* Ta3Pb in I-42m, -4.5% biaxial strain in the (110) plane: HSE06 V/N 19.3 A^3/atom
* VSiC₂ in No. 156, +0.5% strain applied along the [112̄0] axis: PBEsol V/N 10.8 A^3/atom
* CaMn₂N₃ in No. 63: PBEsol V/N 12.5 A^3/atom
* RbMgCrCl₆ in No. 149: PBEsol V/N 27.6 A^3/atom
* W₄Ag in No. 87: r2SCAN+SOC V/N 16.2 A^3/atom
* C₉H₅N in No. 2, under biaxial strain of -0.75% in the (001) plane: r2SCAN+rVV10 V/N 10.6 A^3/atom [measured: unstrained C9H5N (P-1): volume = 11.28 Å³/atom (120 K, diffraction)]
* GaAl₄BP₆ in No. 156: HSEsol V/N 18.7 A^3/atom
* B1 magnesium sulfide: LDA V/N 17.3 A^3/atom [measured: volume = 17.61 Å³/atom (diffraction)]